With r²SCAN, we obtain for tetragonal MnSi4 (I4/mmm) a mean atomic volume of 14.7 A^3/atom.
With PET-OMat-S (machine-learned potential), we obtain for 2H-zinc sulfide (at a pressure of 2 GPa) a mean atomic volume of 19.7 A^3/atom. Measurements on ZnS (P63mc) at ambient pressure find a volume of 19.81 Å³/atom (diffraction).
With PET-MAD-S 1.6 (machine-learned potential), we obtain for V5Si (Cmmm) a mean atomic volume of 13.2 A^3/atom.
Calculations on tetragonal Zr2Ti2GeSi (P4mm) (+1% (001) biaxial strain) with AM05 yield a mean atomic volume of 17.7 A^3/atom.
Calculations on hexagonal LaPdTe (P-6m2) with HSE12 yield a mean atomic volume of 25.3 A^3/atom.
Calculations on wurtzite BP (P63mc) (-1.2% uniaxial strain along [0001]) with GFN1-xTB (tight binding) yield a mean atomic volume of 11.9 A^3/atom. Measurements on unstrained BP (F-43m) find a volume of 11.77 Å³/atom (diffraction).
With GGA-PBEsol, we obtain for rhombohedral Sc2SiSe (R-3m) a mean atomic volume of 19.8 A^3/atom.
With r²SCAN, we obtain for B3N2P (I-4m2) (-1.5% biaxial strain in the (110) plane) a mean atomic volume of 7.5 A^3/atom.
Calculations on NiCo3 (Pm-3m) with r²SCAN yield a mean atomic volume of 10.7 A^3/atom.
Calculations on orthorhombic Ga2AlP2As (Imm2) (+2% (010) biaxial strain) with GGA-PBEsol yield a mean atomic volume of 21.6 A^3/atom.
Calculations on tetragonal TiZrV2Si2 (I4mm) with r²SCAN yield a mean atomic volume of 15.4 A^3/atom.
With AM05, we obtain for tetragonal TiRh2Ni (P4/mmm) a mean atomic volume of 12.9 A^3/atom.
Calculations on orthorhombic BaAu2P4 (Fddd) with N12 yield a mean atomic volume of 22.4 A^3/atom. Experimentally, it has a volume of 22.54 Å³/atom (293 K, diffraction).
With r2SCAN+D4, we obtain for tetragonal Sr2As (I4/mmm) a mean atomic volume of 32.5 A^3/atom.
With DFT-LDA, we obtain for rhombohedral hafnium disulfide (R-3m) (+1% axial strain in the [0001] direction) a mean atomic volume of 21.6 A^3/atom.
With GGA-PBEsol, we obtain for tetragonal NaIn3 (I4/mmm) a mean atomic volume of 24.8 A^3/atom.